* orthorhombic AgVO2(IO3)2 in Pccn: revPBE (remark: it relaxed far from the starting structure) length of lattice vector a 11.830 Å, cell parameter along the b axis 20.953 Å, lattice parameter c 14.101 Å
* monoclinic FeTe2O5Br in P2_1/c: PBE0 Debye temperature 236 K
* covellite CuS in P63/mmc: r2SCANh mean atomic volume 16.8 Å3/atom; vs measured: volume = 17.04 Å³/atom (diffraction)
* Ni2SiO4 in Fd-3m: PBE0 length of lattice vector a 8.043 Å; vs measured: a = 8.02 Å (spinel, high-pressure form)
* wurtzite BeO in P6_3mc: LDA static dielectric constant ε0 6.8; vs measured: static permittivity = 7
* DyFeO3 orthoferrite: r2SCAN+D3 (remark: 4f levels left out) computed bandgap energy 1.63 eV; vs measured: DyFeO3 (Pnma): band gap = 2.1 eV (nanostructure)
* orthorhombic KTiO(AsO4) in Pna2_1: revPBE+D3 enthalpy of formation -2.08 eV/atom
* hexagonal BaMnO3 in P6_3mc: PBE+U NAC-corrected ω_max at Γ 641 cm^-1
* rock-salt CsH in Fm-3m: BEEF-vdW mean atomic volume 34.7 Å3/atom; vs measured: volume = 32.40 Å³/atom (diffraction)
* ceria (CeO2): BEEF-vdW ωTO(Γ) 245 cm^-1; vs measured: zone-centre TO phonon = 275 cm⁻¹ (F1u mode)
* tetragonal EuSe2 in I4/mcm: revPBE+D3 Eu spin moment 6.68 μ_B
* RbBiGeS4 in P21/c, on the r2SCAN+rVV10 structure: DD-r2SCANH with spin-orbit coupling computed minimum direct energy gap 2.76 eV
* orthorhombic Li2CdGeS4 in Pmn2_1: r2SCAN+D3 length of lattice vector a 7.734 Å, cell parameter along the b axis 6.784 Å, lattice parameter c 6.357 Å; vs measured: a = 7.737, b = 6.85, c = 6.369 Å (296 K, diffraction, on the paper's own axes)
* scheelite-type PbWO4 in I4_1/a: HSE06+D3 (remark: D3 may have made this false) enthalpy of formation -1.87 eV/atom; vs measured: formation enthalpy = -1121 kJ/mol, or -1.937 eV/atom (298 K, Kubaschewski's thermochemical tables)
* cubic Nd2Zr2O7 in Fd-3m: optB88-vdW enthalpy of formation -3.75 eV/atom; vs measured: formation enthalpy = -967.24 kcal/mol (298 K)
* tetragonal GdC2: r2SCAN mean atomic volume 14.6 Å3/atom
* Zr2InC MAX phase in P6_3/mmc: r2SCAN bulk elastic modulus 127 GPa; vs measured: bulk modulus = 127 GPa (MAX phase)
* α-MnS: OFR2 mean atomic volume 16.4 Å3/atom; vs measured: volume = 17.82 Å³/atom (diffraction)
* antifluorite Na2S in Fm-3m: r2SCANh polycrystalline shear modulus G 19.8 GPa, E_iso 48.9 GPa, isotropic Poisson's ratio 0.234, c11 58.1 GPa, c12 17.0 GPa, c13 17.0 GPa; vs measured: C11 = 81.4 GPa (antifluorite), C12 = 33.4 GPa (antifluorite)
* orthorhombic MnSO4 in Cmcm: BLYP length of lattice vector a 5.375 Å, cell parameter along the b axis 8.298 Å, lattice parameter c 7.027 Å; vs measured: a = 5.267, b = 8.046, c = 6.848 Å (diffraction, on the paper's own axes)
* Cu2CoSnS4 in I-42m: LDA mean atomic volume 17.9 Å3/atom; vs measured: volume = 19.63 Å³/atom (diffraction)
* TlSe-type TlInSe2: r2SCANh computed minimum direct energy gap 1.45 eV; vs measured: smallest direct gap = 1.36 eV (TlSe type, single crystal, forbidden direct transition fit, optical absorption)
* K2Cd(CN)4 in Fd-3m: optB86b-vdW computed bandgap energy 5.94 eV
* double perovskite Sr2CaWO6 in P2_1/c: optB86b-vdW computed bandgap energy 3.15 eV; vs measured: band gap = 3.6 eV (powder, diffuse reflectance)
* tetragonal In in I4/mmm: PBEsol, Reuss's bound at 300 K, on the crystal relaxed again in that bulk elastic modulus 39 GPa; vs measured: bulk modulus = 41.1 GPa (fct)
* gillespite I (BaFeSi4O10): optB86b-vdW bulk elastic modulus 85 GPa; vs measured: bulk modulus = 62 GPa (gillespite I (tetragonal), single crystal, isothermal, static compression)
* C15 HfCo2 in Fd-3m: PBE enthalpy of formation -0.36 eV/atom; vs measured: formation enthalpy = -118 kJ/mol (by direct synthesis calorimetry)
* ZnBr2 in I41/acd: r2SCAN length of lattice vector a 11.771 Å, lattice parameter c 21.562 Å; vs measured: a = 11.434, c = 21.8 Å
* HfRh3 in Pm-3m: rVV10 longitudinal elastic wave velocity 5.30 km s⁻¹, transverse sound speed cT 2.94 km s⁻¹, Debye temperature 386 K; vs measured: Debye temperature = 400 K (calorimetric, annealed 3 h at 1700 C)
* L12 YPt3: PET-OMATPES (a learned potential that was trained on r2SCAN), at its own relaxed structure and not DFT's enthalpy of formation -1.07 eV/atom; vs measured: formation enthalpy = -348 kJ/mol, or -0.901 eV per atom (give or take 0.021, by direct synthesis calorimetry)
* monoclinic B2S3 in P2_1/c: rVV10 mean atomic volume 19.7 Å3/atom; vs measured: volume = 20.04 Å³/atom (diffraction)
* jeppeite (K2Ti6O13): PBE0 computed bandgap energy 5.31 eV; vs measured: band gap = 3.5 eV (powder)